First-principles data

Calculations on FeSi (space group P21/c) with DFT (r2SCAN) yield a volume per atom of 11 Å³ per atom. Calculations on Ga4BN4As (space group R3m) with r2SCAN+rVV10 yield a volume per atom of 13 Å³ per atom. With PET-OMAD-S (machine-learned potential), we obtain for TiNbGe2Si2 (space group C2) (-2.4% uniaxial strain along [010]) a volume per atom of 15 Å³ per atom. Calculations on MgCdZn2Te4 (space group P3m1) with HSE12 yield a volume per atom of 32 Å³ per atom. Calculations on In3Al2B3P8 (space group P222) (+2% biaxial strain in the (010) plane) with MS2 yield a volume per atom of 19 Å³ per atom. Calculations on Zr4Te5S (space group C2/m) (-3% biaxial strain in the (010) plane) with DFT (r2SCAN) yield a volume per atom of 26 Å³ per atom. Calculations on C3H6N10O3 (space group P1) (at 6 GPa) with r2SCAN+D3(BJ) yield a volume per atom of 8 Å³ per atom. When C3H6N10O3 (P1) at ambient pressure is measured, the volume is 9.53 Å³/atom (296 K, diffraction). With DFT-PBEsol, we obtain for Hf2PdAs4 (space group P-4m2) a volume per atom of 18 Å³ per atom. Calculations on HfAl8 (space group I4/mmm) with LDA+SOC yield a volume per atom of 16 Å³ per atom. With DFT-PBEsol, we obtain for Ta4Mo3 (space group C2/m) (+0.5% biaxial strain in the (001) plane) a volume per atom of 17 Å³ per atom. Calculations on Sr2Pd3AgBi4 (space group P-4m2) with DFT-PBEsol yield a volume per atom of 25 Å³ per atom. With PET-OMat-S+D3(BJ) (machine-learned potential), we obtain for Ti3InN (space group Pm-3m) (-2.4% biaxial strain in the (111) plane) a volume per atom of 14 Å³ per atom. Calculations on InBNSb (space group P3m1) with SevenNet-0 (machine-learned potential) (remark: doubtful: it relaxed to a cell whose proportions differ from the given one's by over 8%) yield a volume per atom of 16 Å³ per atom. Calculations on Rh2In2Sn (space group P-3m1) with DFT-PBEsol yield a volume per atom of 19 Å³ per atom. With PET-MAD-S 1.6 (machine-learned potential), we obtain for Cs2ScAgCl6 (space group Fm-3m) a volume per atom of 29 Å³ per atom. Calculations on KZnCl3 (space group Pm-3m) with DFT (r2SCAN) yield a volume per atom of 24 Å³ per atom. Calculations on NbCo2NiSi5 (space group P3m1) (+0.5% uniaxial strain along [1-100]) with PET-MAD-S 1.6 (machine-learned potential) yield a volume per atom of 13 Å³ per atom. With hybrid DFT (HSE06), we obtain for VW3C2N2 (space group P3m1) a volume per atom of 10 Å³ per atom. With DFT (r2SCAN), we obtain for Ti3Ta2NbGe4 (space group Amm2) a volume per atom of 16 Å³ per atom. Calculations on Pb5SnS6 (space group C2/m) with DFT (r2SCAN) yield a volume per atom of 26 Å³ per atom. With PET-MAD-S 1.6+D3(BJ) (machine-learned potential), we obtain for CAl4Cl6O (space group R3m) (at 2 GPa) a volume per atom of 23 Å³ per atom. Calculations on PNO2F6 (space group C2/m) with MACE-MPA-0+D3(BJ) (machine-learned potential) yield a volume per atom of 13 Å³ per atom. With MACE-MPA-0 (machine-learned potential), we obtain for Zr6Sn3N2 (space group C2/m) a volume per atom of 19 Å³ per atom. With PET-MAD-S 1.6 (machine-learned potential), we obtain for Pt5Ga3 (space group Pbam) (-1% uniaxial strain along [001]) a volume per atom of 15 Å³ per atom. In the lab, unstrained Pt5Ga3 (Cmmm) shows a volume of 14.74 Å³/atom (diffraction). With r2SCAN+rVV10, we obtain for HfSn2S5Se (space group Cm) (at 1.5 GPa) a volume per atom of 22 Å³ per atom. Calculations on CoAl4Ni2Cu (space group P4mm) with DFT (r2SCAN) yield a volume per atom of 12 Å³ per atom. Calculations on CsClF6 (space group R-3m) with AM05 yield a volume per atom of 18 Å³ per atom. With PET-MAD-S 1.6 (machine-learned potential), we obtain for Li7Cu (space group Cmmm) a volume per atom of 18 Å³ per atom. With MS1, we obtain for KAuSe2 (space group P4/mbm) a volume per atom of 29 Å³ per atom. Experimentally, KAuSe2 (P4/mbm) has a volume of 27.16 Å³/atom (diffraction). Calculations on In4Se3S2 (space group C2/m) with PET-OMat-S (machine-learned potential) yield a volume per atom of 26 Å³ per atom. Calculations on GaInO3 (space group P2/m) with DFT-PBEsol yield a volume per atom of 18 Å³ per atom. Experiment gives GaInO3 (P63/mmc) a volume of 11.42 Å³/atom (diffraction). Calculations on SnGe3S4 (space group Pmmm) with DFT (r2SCAN) yield a volume per atom of 21 Å³ per atom.